Calculated properties

Compound	Symmetry	System	Functional	Remark	Result	expt.
ordered W$_{0.375}$Mo$_{0.625}$	#25	-	r2SCAN meta-GGA	-	shear modulus 139 GPa; Young's modulus of elasticity 360 GPa	-
Ti$_4$GaN$_3$	#194	(10$\bar{1}$0) surface plane, slab: large	RPBE	-	E$_{ads}$ of OH (RPBE) -1.30 eV	-
rock-salt CaS	Fm-3m	-	derived from HSE06, and from the study of doping limits (r²SCAN+rVV10, against HSE06's band edges)	-	width of the Fermi-level window between the doping limits 5.38 eV	-
AlPO$_4$	#4	-	HSE06 hybrid DFT	-	ΔH$_f$ -2.78 eV atom⁻¹	AlPO4 (P3221): formation enthalpy -1734 kJ/mol, or -2.995 eV/atom (298.15 K, HF solution calorimetry of Juza et al.)
Zn$_3$Li$_2$Ge$_6$O$_{16}$	#4	-	r2SCAN meta-GGA	-	mean atomic volume 10.2 Å³/atom	-
YTa2N4	Pnma	(100) surface	r2SCAN meta-GGA	-	γ$_{surf}$ 1.63 J/m²	-
Al$_7$Mg$_2$	#162	-	r2SCAN meta-GGA	-	density 2.55 g/cm³; formation energy ΔE$_{cp}$ relative to the most competing phases 37 meV atom⁻¹; atomisation energy per atom 3.15 eV atom⁻¹; density of states at the Fermi level 0.38 per eV per atom	-
GaPdSr$_2$	#160	-	r²SCAN+rVV10	-	mean atomic volume 33.3 Å³/atom	-
Ga$_6$Zr$_5$Sc$_5$	#8	-	r2SCAN meta-GGA	-	net spin moment 0.00 μB per atom	-
ZnCd$_2$Se$_2$S	#36	native Cd interstitial (Cd$_{\mathrm{i}}$)	r²SCAN+rVV10	with one Zn atom pushed out of its site, with the framework broken	binding energy of an extra cadmium atom to the host lattice -2.43 eV	-
Al$_{20}$Gd$_{11}$SbO$_{48}$	#22	-	r2SCAN meta-GGA	-	ΔH$_f$ -3.43 eV atom⁻¹	-
NiLa$_2$Sb	#62	-	r²SCAN+rVV10	another defect is cheaper	lowest energy change on exchanging the positions of two dissimilar atoms 2.03 eV	-